Calculated properties

V3MoC4 (space group I4/mmm)
functional: DFT (PBEsol)
remark: doubtful: two programs disagree under PBEsol
formation energy: -0.4 eV per atom

Sn$_2$HgZn$_2$Te$_5$ (space group R3m, no. 160)
functional: DFT (PBEsol)
formation energy: -0.2 eV per atom

GaB$_2$As$_3$ (space group Imm2, no. 44)
functional: PET-MAD-S 1.6 (machine-learned potential)
formation energy: -0.1 eV per atom

C$_{17}$H$_{10}$N$_5$O$_8$S$_4$ (space group P$\bar{1}$, no. 2)
functional: DFT-LDA
remark: doubtful: it includes the strain energy of another functional's geometry
formation energy: -0.3 eV per atom

Cu4GeSb3 (space group Pm-3m)
functional: DFT-LDA
remark: doubtful: it includes the strain energy of another functional's geometry
formation energy: 0.2 eV per atom

L21 Co$_2$FeSi
functional: HSE06 hybrid DFT
formation energy: -0.6 eV per atom
expt.: formation enthalpy = -154 kJ/mol (powder, 298 K, high-temperature direct synthesis calorimetry)

PtGe2SeTe2 (space group Imm2)
functional: DFT-LDA
remark: doubtful: it includes the strain energy of another functional's geometry
formation energy: 0.0 eV per atom

AgPbOBr (space group P4/nmm, no. 129)
functional: MACE-MPA-0 (machine-learned potential)
remark: doubtful: it includes the strain energy of another functional's geometry
formation energy: -0.8 eV per atom

AuGe$_4$P$_2$ (space group C2/m, no. 12)
functional: DFT (PBEsol)
formation energy: 0.0 eV per atom

Pb$_2$FeNbO$_6$ (space group Fm$\bar{3}$m, no. 225)
functional: DFT-LDA
remark: not the ground state; doubtful: it includes the strain energy of another functional's geometry
formation energy: -2.0 eV per atom

Ti$_3$MoRh$_2$ (space group P$\bar{3}$m1, no. 164)
functional: AM05
remark: doubtful: it includes the strain energy of another functional's geometry
formation energy: -0.6 eV per atom

ordered La$_3$InSn$_{0.5}$Ge$_{0.5}$ (space group F222, no. 22)
functional: r2SCAN+SOC
formation energy: -0.7 eV per atom